At the r2SCAN+rVV10 level, Cu3SF (Pbcm, #57) shows an average volume per atom of 13.2 Å^3/atom. According to r²SCAN, SrZnS2 (C2/c, #15) has an average volume per atom of 23.7 Å^3/atom. According to r²SCAN, IrO2 (P42/mnm, #136) has a calculated E_gap of 0.00 eV. Measurements on it find a band gap of 0 eV (rutile, metallic, no gap). At the r2SCAN+rVV10 level, P2Se5 (P-1, #2) (no spin) shows a ΔHf of 0.01 eV atom⁻¹. According to PBEsol+DMFT at 600 K with a fixed double counting, Ti3GaC (Cmcm, #63) has a share of the density of states projected onto magnetic ions at the poorer gap edge in dynamical mean-field theory (0 if there is no gap or a wide band sets it) of 0.00 %. At the r²SCAN level, a (010) slab of LuCr4Si2 (Pnnm, #58) shows a surface energy σ of 1.94 J m-2. According to r2SCAN+U, MgTi(BO3)2 (P-31c) has a magnetic moment per atom of 0.00 μB per atom. According to HSE, Cu3GeO4 (C2/m, #12) has a ΔHf of -1.01 eV atom⁻¹. At the r2SCAN+rVV10 level, B24C3O2 (Cm, #8) shows a rigidity modulus of 212 GPa and a Young's modulus of 492 GPa. At the r²SCAN level, Fe2As (Amm2) shows a bulk modulus B of 113 GPa. When Fe2As (P4/nmm) is measured, the bulk modulus is 168.6 GPa (high-pressure synchrotron X-ray diffraction). At the r2SCAN+U level, MgNiCoO4 (Imma, #74) shows an average volume per atom of 10.0 Å^3/atom. According to HSE, BiTiOsO6 (Pna21) has a calculated minimum direct band gap of 2.09 eV, a ρ of 8.30 g/cc and an energy above the convex hull of competing phases of 21 meV per atom. At the r2SCANh level, CrOsO4 (P21/c) shows an average volume per atom of 10.3 Å^3/atom. According to r²SCAN, YInW2N6 (Pmmm, #47) has a magnetic moment per atom of 0.00 μB per atom. According to r²SCAN, V4Ni2C (Fd-3m, #227) has a ΔHf of -0.38 eV atom⁻¹. At the the RPA on the bulk modulus (on r2SCAN's orbitals) level, Ta2Mo2C3 (R-3m) shows a bulk modulus in the random-phase approximation of 299 GPa. At the r²SCAN level, LaNiSb (F-43m, #216) shows a magnetic moment per atom of 0.00 μB per atom. According to r2SCAN+rVV10, LaAl3Te6 (P4/ncc, #130) has a ΔHf of -0.86 eV atom⁻¹. According to r²SCAN, Ta3Pt4C (P63/m, #176) has an average volume per atom of 15.0 Å^3/atom. According to r2SCAN+rVV10, ScIn3S6 (P3m1, #156) has a ΔHf of -1.12 eV atom⁻¹. At the r2SCAN+rVV10 level, PdGaS3 (R-3m, #166) shows a ΔHf of -0.48 eV atom⁻¹. At the r2SCAN+rVV10 level, OsS2 (Pnnm, #58) shows a ΔHf of -0.49 eV atom⁻¹. As measured, OsS2 (Pa-3) has a formation enthalpy of -35.3 kcal/mol (298 K). At the r²SCAN level, a (111) slab of TcO2 (P42/mnm, #136) shows a work function Φ of 5.17 eV. According to the learned potential PET-MAD, at its own relaxed structure and not DFT's, Si4Se9 (P1, #1) has a MLIP-relaxed volume of 28.23 Å^3/atom, a formation energy ΔEf with structures relaxed and evaluated by a machine-learned interatomic potential of -0.408 eV atom⁻¹ and an energy relative to competing phases from a machine-learning potential at its own optimized geometries of 85 meV per atom.